First-principles data

Ca2GaSi (Amm2) by hybrid DFT (HSE06) -> calculated band-gap energy 0.00 eV
CdAlPSe (R3m), on the lattice of ZnAlPSe by BEEF-vdW -> calculated band-gap energy 2.01 eV
orthorhombic In₂Ga₂AsSb₃ (Pmm2), under biaxial strain of -1% in the (100) plane by SG4 -> lowest ω_opt(Γ) (< 0 if imaginary) 31.76 cm-1
MoPAs (Cmc21), -0.75% biaxial strain in the (001) plane by DFT-LDA -> V/N 15.1 Å³/atom
trigonal CsLiZn₂P₂ (P-3m1) by DFT (PBEsol) -> directional harmonic mean hole mass ⟨1/m_h*⟩⁻¹ 0.256 m0, Hill shear modulus 28.42 GPa, isotropic Young's modulus in the Voigt–Reuss–Hill (VRH) scheme 71.22 GPa, C11 117.2 GPa, C12 35.34 GPa
rhombohedral CuGeAsTe (R3m) by DFT-LDA -> lowest ω_opt(Γ) (< 0 if imaginary) 46.07 cm-1
orthorhombic Ca₂PdPtN₂ (Pmmm) by hybrid DFT (HSE06) -> density of electronic states g(E) within roughly 0.2 eV on either side of the Fermi level 0.316 states/eV per atom
tetragonal CaPbF₄ (P4/mmm) by DFT (r2SCAN) -> Hill shear modulus 32.87 GPa, isotropic Young's modulus in the Voigt–Reuss–Hill (VRH) scheme 87.10 GPa, highest zone-center phonon frequency of the computed cell 371.6 cm-1, CaF₂–PbF₂ mixing energy (Fm-3m endmembers as reference) 19.63 meV/atom, Poisson's ratio (Voigt–Reuss–Hill average) 0.325, polycrystalline longitudinal sound velocity 4.664 km s⁻¹
monoclinic Na₂CaCd₂Te₄ (C2/m) by DFT (r2SCAN) (remark: without LO-TO splitting) -> maximum zone-center phonon frequency (no LO-TO splitting) 201 cm-1
rhombohedral sodium niobate (R3m) by DFT (r2SCAN) -> total (electronic + ionic) dielectric constant 57.1; vs measured: NaNbO3 (Pbcm): static permittivity 209 (approximate value)
tetragonal CaAgGa₃ (I-4m2) by DFT-LDA -> density of electronic states g(E) within roughly 0.2 eV on either side of the Fermi level 0.349 states/eV per atom
cubic gallium niobate (F-43m) by optB86b-vdW -> calculated band-gap energy 4.77 eV
tetragonal HfZrRh₂As₂ (P-4m2) by BEEF-vdW -> formation energy from the elements -0.92 eV atom⁻¹
trigonal SrCaPd₂Ga₂ (P-3m1) by r2SCAN+SOC -> V/N 22.6 Å³/atom
Li2CdSnBr6 (R3), +1.5% biaxial strain in the (10-10) plane by DFT (r2SCAN) -> V/N 28.1 Å³/atom
HP-bismuth oxide, under biaxial strain of -0.8% in the (10-10) plane by hybrid DFT (HSE06) -> calculated band-gap energy 2.71 eV; vs measured: unstrained Bi2O3 (phase not stated): band gap 2.8 eV (300 K, direct)
tetragonal LaRh₂Si₂N (I4/mmm) by PET-OMAD-S (machine-learned potential) -> C44 63.78 GPa, Poisson's ratio (Voigt–Reuss–Hill average) 0.319, polycrystalline longitudinal sound velocity 6.001 km s⁻¹, polycrystalline transverse sound velocity 3.094 km s⁻¹, θ_D from the mean sound velocity 413.2 K
rocksalt indium nitride, uniaxial strain ε = +1.5% along [110] by r2SCAN+SOC -> V/N 12.7 Å³/atom; vs measured: unstrained InN (P63mc): volume 15.39 Å³/atom (diffraction)
tetragonal Zr₅Ag (P4/mmm) by DFT (r2SCAN) -> density of electronic states g(E) within roughly 0.2 eV on either side of the Fermi level 1.052 states/eV per atom, direction-averaged ω_p 3.739 eV, in-plane Drude plasma frequency 4.139 eV, intraband plasma frequency ω_p (E ∥ c) 2.770 eV, directionally averaged resistivity–mean free path product 12.84 10⁻¹⁶ Ω m², product of resistivity and electron mean free path in the ab plane 10.25 10⁻¹⁶ Ω m²
orthorhombic AlBNP (Pmm2) by DFT (PBEsol) -> lowest ω_opt(Γ) (< 0 if imaginary) 265.0 cm-1
FeS (P63/mmc) by DFT (r2SCAN) -> density of electronic states g(E) within roughly 0.4 eV on either side of the Fermi level 0.857 states/eV per atom, highest zone-center phonon frequency of the computed cell 390.9 cm-1
tetragonal HfGeP (P4/nmm) by DFT-LDA (remark: doubtful: it includes the strain energy of another functional's geometry) -> formation energy from the elements -0.81 eV atom⁻¹
hexagonal Ba₃NP (P6₃/mmc) by PET-OMAD-S+D3(BJ) (machine-learned potential) -> formation energy from the elements -0.82 eV atom⁻¹
rhombohedral Be₃MgSeTe₃ (R3m) by GFN1-xTB (tight binding) -> Hill shear modulus 44.03 GPa, isotropic Young's modulus in the Voigt–Reuss–Hill (VRH) scheme 111.9 GPa, C11 143.3 GPa, C12 44.16 GPa, C13 44.84 GPa, C33 184.2 GPa
tetragonal SrMg₂Sn₂ (I4/mmm), uniaxial strain ε = +1.2% along [110] by DFT (r2SCAN) -> density of electronic states g(E) within roughly 0.2 eV on either side of the Fermi level 0.281 states/eV per atom, strain energy per atom 0.568 meV/atom, uniaxial tensile stress (negative in compression) 0.548 GPa
tetragonal HfTa₃P₂ (I4mm) by DFT (r2SCAN) -> formation energy from the elements -0.72 eV atom⁻¹
rhombohedral tungsten disulfide (R-3m) by BEEF-vdW -> V/N 19.4 Å³/atom; vs measured: WS2 (R3m): volume 17.74 Å³/atom (diffraction)
hexagonal Ba₂AgCuBi₂ (P-6m2) by hybrid DFT (HSE06) -> density of electronic states g(E) within roughly 0.2 eV on either side of the Fermi level 0.007 states/eV per atom, Hill shear modulus 25.77 GPa, isotropic Young's modulus in the Voigt–Reuss–Hill (VRH) scheme 63.02 GPa, C11 88.32 GPa, C12 27.90 GPa, C13 18.33 GPa
TiHfIr2 (P4/mmm) by DFT (PBEsol) -> density of electronic states g(E) within roughly 0.2 eV on either side of the Fermi level 0.668 states/eV per atom, ⟨v_F⟩ 3.686 10⁵ m/s, Hill shear modulus 85.40 GPa, isotropic Young's modulus in the Voigt–Reuss–Hill (VRH) scheme 228.7 GPa, C11 363.8 GPa, C12 152.6 GPa
tetragonal Ni₃Ga₂Al (P4/mmm) by DFT-LDA -> V/N 11.5 Å³/atom
cubic Zr₄P₃N (Pm-3m) by DFT (PBEsol) -> calculated density 5.918 g cm⁻³, nearest-neighbor distance averaged over all atoms 2.548 angstrom, unit cell dimension a 5.097 angstrom, mean nearest-neighbour (NN) distance of phosphorus for a coordination number of 6 2.548 angstrom, mean nearest-neighbour (NN) distance of nitrogen for a coordination number of 6 2.548 angstrom
HfNbCr4 (F-43m), +1.5% biaxial strain in the (110) plane by MACE-MPA-0 (machine-learned potential) -> V/N 14.8 Å³/atom